1. KBr3 (space group I4/mcm): r²SCAN+rVV10 crystal density 3.42 g cm⁻³, E_coh per atom 2.32 eV atom⁻¹
2. NaH (space group P63/mmc): r2SCAN meta-GGA E_form -0.3 eV atom⁻¹; vs experiment: NaH (Fm-3m): formation enthalpy -56.3 kJ/mol (at 298 K, from a table of selected values)
3. 3R-MoSe2 (space group R3m, no. 160): r²SCAN+D4 cell volume per atom 21 Å³/atom
4. ScTiTc2 (space group Fm-3m, no. 225): DFT (PBEsol) computed energy band gap 0.0 eV
5. Sc2WO6 (space group Pbcn): r2SCAN meta-GGA low-frequency dielectric constant 32
6. chalcostibite CuSbS2 (space group Pnma): r²SCAN+rVV10 E_form -0.3 eV atom⁻¹; vs experiment: formation enthalpy -127 kJ/mol, or -0.329 eV per atom (at 298 K, by electromotive force measurements)
7. Li2BaPt2 (space group I4/mmm, no. 139): r2SCAN meta-GGA cell volume per atom 21 Å³/atom
8. Na3LuH2Si2O8 (space group P-1, no. 2): a learned potential, Reuss's bound at 300 K, on a structure that the potential relaxed and DFT didn't KR (300 K, MLIP) 72.6 GPa
9. CsBaAs (space group P4/nmm, no. 129): G₀W₀@r²SCAN (with r²SCAN's spin-orbit coupling added) computed spin-orbit-corrected G0W0 minimum direct gap 1.84 eV, computed G₀W₀+SOC gap difference Eg(direct) − Eg(fundamental) 0.00 eV
10. Y2RhGeH3 (space group Amm2, no. 38): r2SCAN meta-GGA magnetization M 0.0 μ_B/atom
11. TiWTc2 (space group Fm-3m, no. 225): DFT (PBEsol) room-temperature resistivity 7 μΩ cm
12. NaBi3O4I2 (space group Amm2): r2SCAN meta-GGA crystal density 7.45 g cm⁻³, E_compound − E_competing phases -16 meV atom⁻¹, E_coh per atom 3.49 eV atom⁻¹
13. Ca2HgO2Cl2 (space group C2/m, no. 12): r²SCAN+rVV10 magnetization M 0.0 μ_B/atom
14. LiPt2Zn (space group P4/mmm, no. 123): r2SCAN meta-GGA E_form -0.6 eV atom⁻¹
15. Zr2CN (space group P4/mmm): r2SCAN meta-GGA crystal density 6.89 g cm⁻³, E_coh per atom 7.47 eV atom⁻¹, DOS at EF 0.24 per eV per atom
16. AuPbBi (space group F-43m, no. 216): r2SCAN meta-GGA crystal density 11.84 g cm⁻³, E_compound − E_competing phases 28 meV atom⁻¹, E_coh per atom 2.88 eV atom⁻¹, DOS at EF 0.34 per eV per atom
17. KAlF4 (space group Cmcm, no. 63): r²SCAN+rVV10 cell volume per atom 13 Å³/atom; vs experiment: KAlF4 (P4/mbm): volume 13.04 Å³/atom (diffraction)
18. RbNaPb2O3 (space group R32, no. 155): r²SCAN, averaged at 300 K mean hole effective mass mh* 0.78 mₑ
19. Mo3Se2S4 (space group Cmcm, no. 63): HSE06 hybrid DFT computed Eg^dir 1.53 eV
20. SnBr2 (space group Pnna, no. 52): r²SCAN+rVV10 magnetization M 0.0 μ_B/atom
21. KCuZrS3 (space group Cmcm, no. 63): HSE06 hybrid DFT computed Eg^dir 1.52 eV; vs experiment: optical gap 1.4 eV (at an unstated temperature, by diffuse reflectance, on a powder)
22. KCeNi2Sb2 (space group P-3m1, no. 164): DFT (PBE) cell volume per atom 26 Å³/atom
23. Nb5Se4 (space group I4/m, no. 87): r2SCAN meta-GGA planar-surface αs 44 %, luminous transmittance in daylight (200 nm film) 0.0 %, reflectance at 633 nm 53 %, plasmonic FOM (−Re ε/Im ε) at 633 nm 0.00, polarization contrast in reflectance at 633 nm 7 points
24. BaN2 (space group I4/mmm, no. 139): r²SCAN+D3 cell volume per atom 18 Å³/atom; vs experiment: BaN2 (C2/c): volume 18.39 Å³/atom (295 K, diffraction)
25. Ba2BiVO6 (space group Cmc2_1, no. 36): HSE06 hybrid DFT computed Eg^dir 4.03 eV
26. Nb2CN (space group P63/mmc): r2SCAN meta-GGA E_compound − E_competing phases 67 meV atom⁻¹, DOS at EF 0.30 per eV per atom
27. Rb4WO5 (space group C2, no. 5): r²SCAN, of the electrons alone, at long wavelengths index of refraction 1.693, birefringence 0.110
28. SrRh4Ga3Ge3 (space group P-6m2, no. 187): r2SCAN meta-GGA crystal density 8.42 g cm⁻³, E_compound − E_competing phases 135 meV atom⁻¹, E_coh per atom 4.52 eV atom⁻¹, DOS at EF 0.40 per eV per atom
29. KTiO2F (space group Cmcm, no. 63): r²SCAN+rVV10 magnetization M 0.0 μ_B/atom
30. Li6NiZn2Si3 (space group Imm2), wavelength: 555, thickness: 10: DFT (PBEsol) polarization contrast in reflectance at 555 nm 6 points
31. ScCoSi3 (space group Cmmm, no. 65): DFT (PBE) crystal density 4.09 g cm⁻³, E_compound − E_competing phases 9 meV atom⁻¹, E_coh per atom 5.17 eV atom⁻¹, DOS at EF 0.48 per eV per atom
32. K2CdSnS4 (space group I-4): r2SCAN meta-GGA (remark: without LO-TO splitting) highest Γ-point phonon frequency 353 cm-1